[MACE-MPA-0 (machine-learned potential)] Co4Fe4Ni5 in I4/m, No. 87, neutral Fe vacancy, 26-atom supercell, elemental reference states: formation energy = 1.76 eV
[r2SCAN+rVV10] In3Te3Y10 in P-62m, No. 189, substitutional Se impurity at the Te site, substituted fraction x = 1/6: density of states within about 0.4 eV of the Fermi level = 0.682 states/eV per atom
[HSE06] CaPd4P2 in P42/mnm, (001) surface, 5.5 Å film (remark: doubtful: it includes the strain energy of another functional's geometry): surface energy = 1.19 J/m²
[PBEsol] Ga4LiMgRh8Zn2 in I4/mmm, No. 139: density of states within about 0.4 eV of the Fermi level = 0.419 states/eV per atom, energy of mixing from MgRh4ZnGa2 and LiRh4ZnGa2 in the P4/mmm structure = -1.015 meV/atom
[r2SCAN] Ge4Ir in P3121, No. 152, substitutional Mo impurity at the Ge site (site 1 of 3), substituted fraction x = 1/24: lattice constant a = 6.256 Å, lattice constant c = 7.749 Å, mean distance from the doped site to its 9 nearest neighbours = 2.692 Å, change in volume per atom = -0.183 %
[PBEsol] NTaV2 in C2/m, No. 12: density of states within about 0.2 eV of the Fermi level = 0.594 states/eV per atom, mean Fermi velocity = 3.217 10⁵ m/s
[r2SCAN+rVV10] chalcopyrite AgGaTe2, substitutional Fe impurity at the Ag site, substituted fraction x = 1/8: net spin moment of the cell = 3 μB, largest spin moment on one atom = 2.895 μB
[PBEsol] CSnY2 in P63/mmc, No. 194: lowest optical phonon at the zone centre (negative if imaginary) = 52.02 cm⁻¹
[HSE06] BaRh2Zn (11-20) surface in R3m, No. 160, 4.4 Å slab: ionization energy = 3.83 eV
[HSE06] Co3Ga2 (110) surface in P4/mmm, No. 123, 4.0 Å slab: calculated band gap = 0.00 eV
[HSE06] wurtzite-stannite Cu2MgS4Si, substitutional Hf impurity at the Mg site, substituted fraction x = 1/4: calculated widest gap near the Fermi level = 2.191 eV, calculated gap between filled and empty levels = 0.697 eV; vs expt.: undoped Cu2MgS4Si (Pmn21): band gap = 3.2 eV (powder, UV/Vis/NIR diffuse reflectance)
[PBEsol] Cd3S2Se (010) surface in Fdd2, No. 43, 6.3 Å slab: ionization energy = 5.81 eV